DFT results

CsCl-type TiOs was studied in SCAN, where its atomic volume equals 14 A^3/atom. In the lab, TiOs (Pm-3m) shows a volume of 14.61 Å³/atom (diffraction). Within r²SCAN+D3, TiAu2 (I4/mmm) is found to have a spin contribution to the Ti magnetic moment of 0.62 Bohr magnetons. Within HSE06+D3, ErBiW2O9 (Pnma) is found to have an atomic volume of 13 A^3/atom. In the lab, it shows a volume of 13.79 Å³/atom (293 K, diffraction). Within PBE0, Cu12Sb4S13 tetrahedrite is found to have a total magnetic moment per atom of 0.1 μB/atom. Within r²SCANh, rock-salt TbN is found to have a lattice parameter a of 4.922 Å. Experimentally, it has a = 4.933 Å (NaCl type). Within AM05, NaFeO2 (Pna21) is found to have a spin contribution to the Fe magnetic moment of 3.13 Bohr magnetons. Experiment gives NaFeO2 (Pna21) an ordered moment of 4.2 μB (β, for Fe, 290 K). Within revPBE, filled skutterudite CeRu4P12 is found to have a spin contribution to the Ce magnetic moment of 0.00 Bohr magnetons. lacunar spinel GaV4S8 (F-43m) was studied in LAK, where its atomic volume equals 18 A^3/atom. In the lab, GaV4S8 (F-43m) shows a volume of 17.34 Å³/atom (diffraction). Within HSE06+D3, carlinite (Tl2S) is found to have an atomic volume of 28 A^3/atom. As measured, Tl2S (R3) has a volume of 28.91 Å³/atom (diffraction). Within B3LYP, CsBi4Te6 (C2/m) (structure relaxed with r2SCAN+rVV10) (remark: it relaxed far from the starting structure) is found to have a theoretical energy band gap of 1.1 eV. Measurements on it find a band gap of 0.08 eV (approximate). Rh2Si (Pnma) was studied in B3LYP, where its spin contribution to the Rh magnetic moment equals 0.20 Bohr magnetons. Within rev-vdW-DF2, Li3N (P6/mmm) is found to have a ΔEf of -0.5 eV per atom. In the lab, Li3N (P6/mmm) shows a formation enthalpy of -164.6 kJ/mol (298 K). Within OFR2, CaC2 (I4/mmm) is found to have a ΔEf of -0.1 eV per atom. In the lab, it shows a formation enthalpy of -59.1 kJ/mol (298 K). monoclinic NaNiO2 was studied in vdW-DF-cx, where its atomic volume equals 10 A^3/atom. As measured, it has a volume of 9.98 Å³/atom (diffraction). Within BLYP, CaZn2N2 (P-3m1) is found to have an atomic volume of 13 A^3/atom. Within BEEF-vdW, tongbaite (Cr3C2) is found to have a total magnetic moment per atom of 0.0 μB/atom. NaLuS2 (R-3m) (on the r2SCAN structure) was studied in r²SCAN0, where its theoretical energy band gap equals 4.2 eV. Within optB86b-vdW, CsTmCdTe3 (Cmcm) is found to have a ΔEf of -1.1 eV per atom. Within r²SCAN+D4, PbVO3Cl (Pnma) is found to have an atomic volume of 16 A^3/atom. Within DFT (r2SCAN), Pr2Te4O11 (C2/c) is found to have an atomic volume of 16 A^3/atom. Experiment gives it a volume of 15.30 Å³/atom (diffraction). half-Heusler LuPtBi was studied in RPBE, where its lattice parameter a equals 6.737 Å. In experiments on LuPtBi (F-43m), a = 6.578 Å (single crystal, X-ray diffraction). NaSmP2S6 (P21/c) was studied in r²SCAN+D4, where its ΔEf equals -1.1 eV per atom. KPb2Cl5 (P21/c) was studied in RPBE, where its elastic stiffness coefficient c33 equals 19.9 GPa, its elastic stiffness coefficient c44 equals 4.3 GPa and its elastic stiffness coefficient c66 equals 4.5 GPa. α-Na3AlF6 was studied in r²SCANh, where its lattice parameter a equals 5.340 Å, its unit cell dimension b equals 5.571 Å, its lattice parameter c equals 9.336 Å and its β angle equals 124.57 °. In experiments on it, a = 5.392, b = 5.601, c = 7.756 Å (monoclinic alpha phase, powder, 5 K, P21/n setting, neutron diffraction, on the paper's own axes).